First-principles data

crystal  symmetry  system  measured  method  remark  result
cubic SrMnO3  -  at 4.5 GPa  SrMnO3 (6-layer polytype, P63/mmc) at ambient pressure: bulk modulus = 143.7 GPa (powder, synchrotron XRD in diamond anvil cell)  rVV10  -  bulk elastic modulus 193 GPa
tetragonal BaSrBiCl  P4/mmm, #123  -  -  BLYP  doubtful  elastic stiffness constant C44 9.64 GPa; Voigt-Reuss-Hill Poisson ratio ν_VRH 0.239; vL (polycrystal) 2.990 km s⁻¹; polycrystalline transverse sound velocity 1.750 km s⁻¹; θD from elastic constants 167.1 K
cubic CdZnAl4O8  F-43m, #216  -  -  PBE  doubtful: it includes the strain energy of another functional's geometry  ΔHf -2.46 eV atom⁻¹
Ca3ZrSn2O9  Cmmm  -  -  r2SCAN  -  mass per unit volume 4.912 g cm⁻³; nearest-neighbor distance averaged over all atoms 2.140 angstrom; lattice parameter along the a axis 5.724 angstrom; b-axis length 17.24 angstrom; cell length c 4.062 angstrom; ⟨dNN⟩ (Ca site, 12-fold coordination) 2.871 angstrom
cubic CdTe  F-43m, #216  +3% biaxial strain in the (111) plane  unstrained CdTe (zincblende, F-43m): band gap = 1.43 eV (298 K)  r2SCAN  -  calculated minimum direct energy gap 0.897 eV
orthorhombic Nb2PtPdSi2  Pmn21, #31  +3% biaxial strain in the (001) plane  -  PBEsol  -  maximum first-shell Nb–neighbour separation r_max 3.517 angstrom; relative change in the (001) interplanar spacing -2.330 %
cubic Sr2PbGeO6  Fm-3m, #225  on the lattice of Sr2PbSnO6  -  r2SCAN  -  nearest-neighbor distance averaged over all atoms 2.170 angstrom; ⟨dNN⟩ (Ge site, 6-fold coordination) 1.947 angstrom
HfZrV2O8  Pm  -  -  PBE  -  electronic density of states near the Fermi level (within about 0.4 eV) 0.188 states/eV per atom; near-EF spin polarization 89.50 %; maximum local spin moment 1.150 μ_B
cubic Ba4Se3O  Pm-3m, #221  -  -  PBE  -  elastic stiffness constant C44 17.83 GPa; Voigt-Reuss-Hill Poisson ratio ν_VRH 0.252; vL (polycrystal) 3.777 km s⁻¹; polycrystalline transverse sound velocity 2.176 km s⁻¹; θD from elastic constants 222.2 K
Ga2SeS  -  two-dimensional structure, +3% biaxial strain in its plane  -  HSE06@PBE  -  calculated band-gap energy 2.49 eV
rhombohedral KNbO3  R3m, #160  -  -  GW (G₀W₀@LDA)  -  calculated band-gap energy 4.04 eV
monoclinic ScAlN2  Cm, #8  -3% uniaxial strain along [001]  -  r2SCAN  -  calculated band-gap energy 2.48 eV
YMn2O4  C2/c  +2% biaxial strain in the (001) plane  -  PBE  not the ground state  mh* (harmonic average over directions) 1.828 m_e; maximum local spin moment 4.400 μ_B; strain energy Es 6.687 meV/atom; average in-plane stress (tensile positive) 4.163 GPa
CdPbSSe  P3m1  -  -  PBE  without LO-TO splitting  ω_max(Γ) 251 cm⁻¹
monoclinic MgYGaSnN4  Pm, #6  -  -  PBEsol  -  electron effective mass 0.17 m_e
monoclinic RuNi3Si4  Pm, #6  -  -  GFN1-xTB (tight binding)  -  bulk elastic modulus 106 GPa
ZrSnS4  -  two-dimensional structure, +0.8% uniaxial strain in its plane, at right angles to a shortest lattice vector  -  PBEsol  without LO-TO splitting  ω_max(Γ) 345 cm⁻¹
orthorhombic CdMgZn2Te4  Pmm2, #25  -  -  PW91  -  calculated minimum direct energy gap 1.073 eV
cubic Ga4Sb3P  P-43m, #215  -  -  SevenNet-l3i5 (machine-learned potential)  -  volume per atom 27.0 Å³/atom
LaInV2O8  I-4m2  -  -  GW (G₀W₀@PBE)  -  calculated minimum direct energy gap 4.073 eV
Bi2As2SeTe5  -  sheet  -  rSCAN  doubtful  valence band maximum below the vacuum level 5.09 eV
tetragonal SrEuTi2O6  I-42m, #121  -  -  LDA  -  net magnetic moment μ 0.68 μ_B/atom
orthorhombic TiNbGe2  Amm2, #38  +1.5% biaxial strain in the (100) plane, other dimensions held  -  PBEsol  -  density of states at the Fermi level 0.517 states/eV per atom; average Fermi velocity 5.094 10⁵ m/s; strain energy Es 6.572 meV/atom; average in-plane stress (tensile positive) 4.306 GPa
rock-salt GaN  Fm-3m, #225  +1.6% uniaxial strain along [111]  unstrained GaN (P63mc): volume = 11.52 Å³/atom (diffraction)  GFN1-xTB (tight binding)  -  volume per atom 11.1 Å³/atom
cubic CaVO3  Pm-3m  at 12 GPa  -  PBE+U  -  electronic density of states near the Fermi level (within about 0.2 eV) 0.247 states/eV per atom; near-EF spin polarization 100 %
monoclinic Cd4SeSTe2  Pm, #6  -  -  PET-OMat-S (machine-learned potential)  without LO-TO splitting  ω_max(Γ) 242 cm⁻¹
cubic SnSi3C4  P-43m, #215  +1.6% uniaxial strain along [111], other dimensions held  -  r2SCAN  -  mh* (harmonic average over directions) 0.590 m_e; strain energy Es 4.256 meV/atom; uniaxial stress (tension positive) 7.261 GPa
GeSiO4  C2221  -  -  HSE06  -  calculated band-gap energy 5.96 eV
trigonal YGaN2  P3m1, #156  -  -  PBEsol  -  mass per unit volume 5.300 g cm⁻³; nearest-neighbor distance averaged over all atoms 2.020 angstrom; lattice parameter along the a axis 3.520 angstrom; cell length c 5.450 angstrom; ⟨dNN⟩ (Y site, 4-fold coordination) 2.195 angstrom
hexagonal Tb2Co12P7  P-6, #174  -  -  PBE  -  volume per atom 12.0 Å³/atom
rhombohedral CuAl4  R-3m, #166  -  -  LDA  -  electronic density of states near the Fermi level (within about 0.2 eV) 0.365 states/eV per atom
hexagonal TaNb4CN4  P-6m2, #187  -  -  PET-OMAD-S (machine-learned potential)  -  ΔHf -1.16 eV atom⁻¹